With HSE06, we obtain for GdTi2O5 (Pbam, no. 55) a calculated band gap of 1.53 eV.

Calculations on CsBe2(BO3)F2 (R32, no. 155) with GW (G0W0@r2SCAN) yield a calculated least direct gap of 9.66 eV, a quasiparticle weight at valence top of 0.82, a quasiparticle weight at conduction bottom of 0.89, a calculated band gap with spin-orbit coupling of 9.63 eV and a calculated least direct gap with spin-orbit coupling of 9.66 eV. In the lab, it shows an optical gap of 8.23 eV (UV absorption edge).

With r²SCAN, we obtain for PdInSn3 (C2/m) an electrons per atom (filled shells, Sn 5s) of 1.6, a band centre from the Fermi level (filled shells, Sn 5s) of -6.90 eV, an electrons per atom (filled shells, Sn 5p) of 2.4 and a band centre from the Fermi level (filled shells, Sn 5p) of -3.29 eV.

Calculations on RbKNa2Br4 (P2/m, no. 10) with r2SCAN+rVV10 yield an electron density of states mass of 0.36 m_e, an effective density of conduction states at 300 K of 5.4e+18 per cm³, a distance to the next conduction band of 1.38 eV, a hole mass of 3.3 m_e, a hole density of states mass of 4.3 m_e and an effective density of valence states at 300 K of 2.2e+20 per cm³.

Calculations on Mg3Mn2O8 (Cmce, no. 64) with r2SCAN+U yield an electron density of states mass of 11 m_e, an effective density of conduction states at 300 K of 9.7e+20 per cm³, a distance to the next conduction band of its spin of 0.00 eV, a hole mass of 3.3 m_e, a hole density of states mass of 3.1 m_e and an effective density of valence states at 300 K of 1.4e+20 per cm³.

With r²SCAN, we obtain for ScGaO3 (P63/mmc, no. 194) a quadrupole coupling size (Ga) of 16.5 MHz and a highest NQR line (Ga) of 8.23 MHz.

With r2SCAN+rVV10, we obtain for Nb2PtTe6 (C2/m, no. 12) a states at Fermi level with spin-orbit coupling of 0.22 per eV per atom.

With HSE06, we obtain for Mn6OF11 (Cm, no. 8) a sizes of the largest moments within atomic spheres (Mn) of 4.27 μB.

With r2SCAN+U, we obtain for Ni15Ti4O24 (P-3m1) a magnetisation of 0.43 T.

With r²SCAN, we obtain for TiIrPtGa (I-4m2, no. 119) a shear modulus of 95.0 GPa, a Young's modulus of 251 GPa, a Poisson ratio of 0.32, a density of 14.4 g/cm³, a hydrostatic bulk modulus of 235 GPa and a universal anisotropy index of 1.1.

With r²SCAN, we obtain for PrPtSn (P-62m, no. 189) a shear modulus of 51.3 GPa, a Young's modulus of 133 GPa, a Poisson ratio of 0.29, a density of 10.8 g/cm³, a hydrostatic bulk modulus of 107 GPa and a universal anisotropy index of 0.13.

Calculations on YRuGa2 (P21/m) with r²SCAN (remark: metallic, and in good metals electrons carry most of the heat) yield a bulk over shear modulus of 2.19, a longitudinal sound speed of 4.77 km/s, a transverse sound speed of 2.54 km/s, a mean sound speed of 2.84 km/s, a Debye temperature of 323 K and a minimum lattice thermal conductivity of 0.80 W/(m K).